Within DFT (PBEsol), zabuyelite (Li₂CO₃) (+2.4% isotropic strain within the (001) plane) is found to have a lattice parameter along the a axis of 8.556 Å, a lattice constant b of 5.110 Å, a lattice constant c of 6.066 Å, a ρ of 2.095 g/cc, a mean nearest-neighbor separation of 1.505 Å and a smallest first-neighbour distance of oxygen of 1.285 Å. In the lab, Li2CO3 (C2/c) shows a = 8.361, b = 4.977, c = 6.196 Å (298 K, neutron powder diffraction, on the paper's own axes). In the lab, unstrained Li2CO3 (C2/c) shows a density of 2.11 g/cm³ (273 K).

monoclinic HfSnS₃Se (Cm, monoclinic) (-1% isotropic strain within the (001) plane) was studied in PBE+D3(BJ), where its lattice parameter along the a axis equals 13.08 Å, its lattice constant b equals 3.628 Å, its lattice constant c equals 6.460 Å, its ρ equals 5.750 g/cc, its mean nearest-neighbor separation equals 2.564 Å and its smallest first-neighbour distance of sulfur equals 2.525 Å.

Within DFT (PBE), monoclinic LuScTa₂O₈ (P2, monoclinic) is found to have a lattice parameter along the a axis of 4.937 Å, a lattice constant b of 5.791 Å, a lattice constant c of 5.216 Å, a ρ of 7.910 g/cc, a mean nearest-neighbor separation of 1.978 Å and a conventional unit cell angle β of 92.23 deg.

rhombohedral ordered Ga₁.₅Al₀.₅O₃ (R3, rhombohedral) (+3.6% [112̄0] uniaxial strain) was studied in DFT (PBEsol), where its lattice parameter along the a axis equals 4.949 Å, its lattice constant c equals 13.24 Å, its ρ equals 5.756 g/cc, its mean nearest-neighbor separation equals 1.909 Å, its smallest first-neighbour distance of oxygen equals 1.876 Å and its maximum first-shell O–neighbour separation r_max equals 2.152 Å.

trigonal Ag₂CuSn (P3m1, trigonal) (external pressure of 8 GPa) was studied in r2SCAN meta-GGA, where its lattice parameter along the a axis equals 2.980 Å, its lattice constant c equals 26.27 Å, its ρ equals 9.812 g/cc and its mean nearest-neighbor separation equals 2.695 Å.

rhombohedral CuAl₃ (R3̄m, rhombohedral) was studied in DFT (PBE), where its lattice parameter along the a axis equals 2.829 Å, its lattice constant c equals 26.31 Å, its ρ equals 3.946 g/cc and its mean nearest-neighbor separation equals 2.663 Å.

Within DFT (PBE), rhombohedral AgNiAsCl (R3m, rhombohedral) (-0.8% isotropic strain within the (0001) plane) is found to have a lattice parameter along the a axis of 3.395 Å, a lattice constant c of 22.26 Å, a ρ of 6.211 g/cc, a mean nearest-neighbor separation of 2.452 Å, a smallest first-neighbour distance of chlorine of 2.463 Å and a maximum first-shell Cl–neighbour separation r_max of 2.590 Å.

A freestanding sheet of Sb₃In₂GaSe₆Te₃ was studied in DFT (PBEsol), where its lattice parameter along the a axis equals 6.932 Å, its mean nearest-neighbor separation equals 2.774 Å and its thickness d from the bottommost to the topmost atom equals 6.641 Å.

rhombohedral ordered Hf₀.₅Zr₀.₅C (R3̄m, rhombohedral) (+1% isotropic strain within the (0001) plane) was studied in DFT (PBEsol), where its lattice parameter along the a axis equals 3.312 Å, its lattice constant c equals 15.97 Å, its ρ equals 9.640 g/cc, its mean nearest-neighbor separation equals 2.325 Å, its smallest first-neighbour distance of carbon equals 2.320 Å and its maximum first-shell C–neighbour separation r_max equals 2.341 Å.

Within r2SCAN meta-GGA, ZnSnO3 (R32) is found to have a lattice parameter along the a axis of 5.274 Å, a lattice constant c of 14.24 Å, a ρ of 6.742 g/cc and a mean nearest-neighbor separation of 2.031 Å.

Within DFT (PBE), epsilon-FeSi (+1% isotropic strain within the (111) plane) is found to have a lattice parameter along the a axis of 4.470 Å, a ρ of 6.244 g/cc, a mean nearest-neighbor separation of 2.286 Å, a smallest first-neighbour distance of silicon of 2.269 Å, a maximum first-shell Si–neighbour separation r_max of 2.790 Å and an out-of-plane strain ε⊥ for the (111) orientation of -0.533 %. When unstrained FeSi (P213) is measured, a = 4.483 Å. When unstrained FeSi (fersilicite, P213) is measured, the density is 5.95 g/cm³.

Within PBE+D3(BJ), monoclinic SbB₇N₈ (Cm, monoclinic) (-0.75% [010] uniaxial strain) is found to have a lattice parameter along the a axis of 16.62 Å, a lattice constant b of 2.540 Å, a lattice constant c of 8.753 Å, a ρ of 2.845 g/cc, a mean nearest-neighbor separation of 1.487 Å and a smallest first-neighbour distance of boron of 1.427 Å.

NbMoN2 (P-3m1) (+1.5% biaxial strain in the (0001) plane) was studied in DFT (PBEsol), where its lattice parameter along the a axis equals 2.973 Å, its lattice constant c equals 10.79 Å, its ρ equals 8.719 g/cc, its mean nearest-neighbor separation equals 2.174 Å, its smallest first-neighbour distance of molybdenum equals 2.158 Å and its maximum first-shell Mo–neighbour separation r_max equals 2.173 Å.

Within DFT (PBEsol), cubic ScAs (Fm3̄m, cubic) (external pressure of 16 GPa) is found to have a lattice parameter along the a axis of 5.176 Å, a ρ of 5.742 g/cc, a mean nearest-neighbor separation of 2.588 Å and an average of the 6 shortest interatomic distances from the As site of 2.588 Å. In experiments on ScAs (NaCl type, Fm-3m) at ambient pressure, a = 5.46 Å.

monoclinic Hf₃Zr₃CN₅ (P2/m, monoclinic) was studied in DFT (PBEsol), where its lattice parameter along the a axis equals 5.581 Å, its lattice constant b equals 3.212 Å, its lattice constant c equals 7.856 Å, its ρ equals 10.51 g/cc, its mean nearest-neighbor separation equals 2.254 Å and its conventional unit cell angle β equals 90.20 deg.

Within PBE+D3(BJ), HfZrSi2O8 (Amm2) (at 6 GPa) is found to have a lattice parameter along the a axis of 3.557 Å, a lattice constant b of 6.095 Å, a lattice constant c of 11.20 Å, a ρ of 6.208 g/cc, a mean nearest-neighbor separation of 1.858 Å and a smallest first-neighbour distance of oxygen of 1.725 Å.

Within DFT (PBE), orthorhombic Zn₂CdO₃ (Cmc2₁, orthorhombic) (+3% isotropic strain within the (001) plane) is found to have a lattice parameter along the a axis of 10.54 Å, a lattice constant b of 6.079 Å, a lattice constant c of 5.229 Å, a ρ of 5.772 g/cc, a mean nearest-neighbor separation of 2.056 Å and a smallest first-neighbour distance of oxygen of 2.014 Å.

Within r2SCAN meta-GGA, tetragonal HfZrNbN₃ (I4mm, tetragonal) (-1% isotropic strain within the (110) plane) is found to have a lattice parameter along the a axis of 3.170 Å, a lattice constant c of 13.50 Å, a ρ of 9.909 g/cc, a mean nearest-neighbor separation of 2.185 Å, a smallest first-neighbour distance of niobium of 2.230 Å and a maximum first-shell Nb–neighbour separation r_max of 2.321 Å.

Within r2SCAN meta-GGA, a freestanding sheet of WSe₂ is found to have a lattice parameter along the a axis of 3.316 Å, a mean nearest-neighbor separation of 2.536 Å and a thickness d from the bottommost to the topmost atom of 3.325 Å.

Within DFT (PBE), monoclinic In₂V₂O₃S₃ (C2, monoclinic) (+0.8% isotropic strain within the (001) plane) is found to have a lattice parameter along the a axis of 10.91 Å, a lattice constant b of 5.807 Å, a lattice constant c of 6.251 Å, a ρ of 4.590 g/cc, a mean nearest-neighbor separation of 2.152 Å and a smallest first-neighbour distance of oxygen of 1.898 Å.

Within DFT (PBEsol), tetragonal CuO (P4₂/mmc, tetragonal) is found to have a lattice parameter along the a axis of 2.905 Å, a lattice constant c of 5.125 Å, a ρ of 6.107 g/cc, a mean nearest-neighbor separation of 1.937 Å, a smallest first-neighbour distance of oxygen of 1.937 Å and a maximum first-shell O–neighbour separation r_max of 1.937 Å. Experiment gives CuO (tenorite, C2/c) a density of 6.509 g/cm³ (X-ray).

Within DFT-LDA, rhombohedral SnSi₄C₃Ge₂ (R3m, rhombohedral) is found to have a lattice parameter along the a axis of 3.449 Å, a lattice constant c of 43.65 Å, a ρ of 4.568 g/cc, a mean nearest-neighbor separation of 2.014 Å, a smallest first-neighbour distance of silicon of 1.859 Å and a maximum first-shell Si–neighbour separation r_max of 2.324 Å.

Within DFT (PBE), CaBe2Ge2-type LaNi₂As₂ is found to have a lattice parameter along the a axis of 4.257 Å and a lattice constant c of 9.501 Å. As measured, it has c = 9.47 Å (tetragonal CaBe2Ge2-type, diffraction).

monoclinic Nb₂W₅ (C2/m, monoclinic) (-1% [100] uniaxial strain) was studied in DFT (PBEsol), where its lattice parameter along the a axis equals 9.445 Å, its lattice constant b equals 4.517 Å, its lattice constant c equals 5.291 Å, its ρ equals 16.34 g/cc, its mean nearest-neighbor separation equals 2.722 Å and its smallest first-neighbour distance of niobium equals 2.730 Å.

rhombohedral Ge₉Si₅ (R3m, rhombohedral) (+1.6% isotropic strain within the (0001) plane) was studied in DFT (PBEsol), where its lattice parameter along the a axis equals 4.007 Å, its lattice constant c equals 67.15 Å, its ρ equals 4.236 g/cc, its mean nearest-neighbor separation equals 2.414 Å, its smallest first-neighbour distance of silicon equals 2.344 Å and its maximum first-shell Si–neighbour separation r_max equals 2.437 Å.

tetragonal Ba₂FeNbO₆ (P4/mmm, tetragonal) (-0.75% isotropic strain within the (001) plane) was studied in DFT (PBEsol), where its lattice parameter along the a axis equals 3.963 Å, its lattice constant c equals 8.326 Å, its ρ equals 6.596 g/cc, its mean nearest-neighbor separation equals 2.132 Å, its smallest first-neighbour distance of oxygen equals 1.968 Å and its maximum first-shell O–neighbour separation r_max equals 2.195 Å.

hexagonal Li₂Co₁₂As₇ (P6̄, hexagonal) was studied in DFT (PBE), where its lattice parameter along the a axis equals 9.290 Å and its lattice constant c equals 3.590 Å.

Ga3B3N5As (P3m1) (-0.75% biaxial strain in the (0001) plane) was studied in r²SCAN+rVV10, where its lattice parameter along the a axis equals 2.786 Å, its lattice constant c equals 17.69 Å, its ρ equals 5.398 g/cc, its mean nearest-neighbor separation equals 1.717 Å, its smallest first-neighbour distance of nitrogen equals 1.506 Å and its maximum first-shell N–neighbour separation r_max equals 1.696 Å.

Within DFT (PBE), tetragonal Ba₂TiTaO₆ (P4/mmm, tetragonal) (+2% isotropic strain within the (001) plane) is found to have a lattice parameter along the a axis of 4.161 Å, a lattice constant c of 8.078 Å, a ρ of 7.118 g/cc, a mean nearest-neighbor separation of 2.201 Å, a smallest first-neighbour distance of tantalum of 1.999 Å and a maximum first-shell Ta–neighbour separation r_max of 2.080 Å.

rhombohedral La₂PbSnO₆ (R3̄, rhombohedral) (-1% isotropic strain within the (0001) plane) was studied in DFT (PBEsol), where its lattice parameter along the a axis equals 6.091 Å, its lattice constant c equals 14.65 Å, its ρ equals 7.405 g/cc, its mean nearest-neighbor separation equals 2.169 Å, its smallest first-neighbour distance of tin equals 2.079 Å and its maximum first-shell Sn–neighbour separation r_max equals 2.079 Å.

Within DFT (PBE), monoclinic Sn₂Pt₂S₇Se (Cm, monoclinic) is found to have a lattice parameter along the a axis of 12.64 Å, a lattice constant b of 7.290 Å, a lattice constant c of 7.432 Å, a ρ of 5.521 g/cc, a mean nearest-neighbor separation of 2.448 Å and a conventional unit cell angle β of 125.1 deg.

Within DFT (PBEsol), orthorhombic Pb₃C₂Ge (Cmc2₁, orthorhombic) (external pressure of 8 GPa) is found to have a lattice parameter along the a axis of 3.486 Å, a lattice constant b of 23.55 Å, a lattice constant c of 5.767 Å, a ρ of 10.07 g/cc, a mean nearest-neighbor separation of 2.300 Å and a smallest first-neighbour distance of carbon of 2.201 Å.